| formula | symmetry | case | method | result | measured |
|---|---|---|---|---|---|
| Hf5CO4 | R-3m | on the lattice of Hf5CN4 | GGA-PBEsol | nearest-neighbor distance averaged over all atoms 2.240 angstrom; ⟨d⟩ from the O site to its 6 NNs 2.272 angstrom | - |
| monoclinic ordered PdGe0.5Si0.5 | P21, no. 4 | (001) in-plane biaxial strain of +2.4%, no out-of-plane cell relaxation | GGA-PBEsol | nearest-neighbor distance averaged over all atoms 2.525 angstrom; shortest Pd–neighbor distance in the first coordination shell 2.470 angstrom; largest Pd–ligand distance in the first coordination shell 3.185 angstrom | - |
| cubic perovskite SrTaO3 | Pm-3m, no. 221 | - | GGA-PBE | polycrystalline longitudinal sound velocity 6.104 km s⁻¹; speed of sound (shear waves, polycrystal) 3.216 km s⁻¹; Debye temperature from elastic constants 450.2 K | - |
| TiO2 | P3121 | - | Buckingham (force field) | V/N 21.4 Å3/atom | TiO2 (P42/mnm): volume = 10.41 Å³/atom (diffraction) |